At the r²SCAN level, the (010) surface plane of europium(II) iodide (P2<sub>1</sub>/c) (8.1 Å slab) shows a maximum atom-resolved spin moment of 6.630 μB.

According to r²SCAN, NaCrSe<sub>2</sub> (P-3m1) has a maximum atom-resolved spin moment of 3.082 μB. In the lab, NaCrSe2 (R-3m) shows an ordered moment of 2.3 μB (for Cr, neutron diffraction).

According to GAM, P substituting for S in Na2HSI (P21/m) (1 in 8) (remark: doubtful: differences from other cells or methods may come from unequal k-meshes, smearings or other settings) has a maximum atom-resolved spin moment of 0.370 μB.

At the r²SCAN level, tungsten-site scandium (site 1 of 2) in monoclinic tungsten(VI) oxide (P2<sub>1</sub>/c) (1 of 8 replaced) shows a maximum atom-resolved spin moment of 0.404 μB.

According to GGA-PBEsol, a thin (001)-oriented layer of CaMgS<sub>2</sub> (≈8-Å-thick layer with the outermost Mg substituted by Mn, indices in the ordered crystal's lattice basis) has a maximum atom-resolved spin moment of 4.237 μB.

According to HSE, the (10-10) surface plane of americium(III) chloride (P6<sub>3</sub>/m) (12.7 Å slab) has a maximum atom-resolved spin moment of 5.782 μB.

At the r²SCAN level, the (100) surface of Rb2RuCl5Br (I4mm) (3.5 Å film) shows a maximum atom-resolved spin moment of 1.476 μB.

According to r²SCAN, a neutral Cl interstitial in RbLiTeCl6 (P312) (27-atom cell) (remark: doubtful) has a maximum atom-resolved spin moment of 0.612 μB.

At the HSE06+D3(BJ) level, bromine-site tellurium in Y<sub>2</sub>O<sub>2</sub>BrI (P4mm) (1 of 4 replaced) (remark: doubtful: differences from other cells or methods may come from unequal k-meshes, smearings or other settings) shows a maximum atom-resolved spin moment of 0.637 μB.

At the HSE level, neutral antimony on the selenium site in Sb<sub>2</sub>SeTe<sub>2</sub> (Pnma) (simulation box of 40 atoms) shows a maximum atom-resolved spin moment of 0.382 μB.

At the HSE level, the (001) surface plane of rock-salt chromium nitride (6.1 Å slab) (remark: not the ground state) shows a maximum atom-resolved spin moment of 2.914 μB.

At the r²SCAN level, Sc<sub>12</sub>FeAl<sub>3</sub> (P4/mmm) shows a maximum atom-resolved spin moment of 3.141 μB.

According to PBEsol+D3(BJ), Al substituting for Si in BaSi2TeO8 (C2/m) (1 in 6) (remark: doubtful: differences from other cells or methods may come from unequal k-meshes, smearings or other settings) has a maximum atom-resolved spin moment of 0.438 μB.

According to r²SCAN, barium manganese niobate (P-3m1) has a maximum atom-resolved spin moment of 4.342 μB. Experiment gives it an ordered moment of 4.91 μB (for Mn, 1.5 K, neutron powder diffraction).

At the r²SCAN level, Ba<sub>8</sub>V<sub>7</sub>O<sub>22</sub> (R-3m) shows a maximum atom-resolved spin moment of 1.766 μB.

According to r²SCAN, Sr3NiPtO6 (R-3c) has a maximum atom-resolved spin moment of 1.655 μB.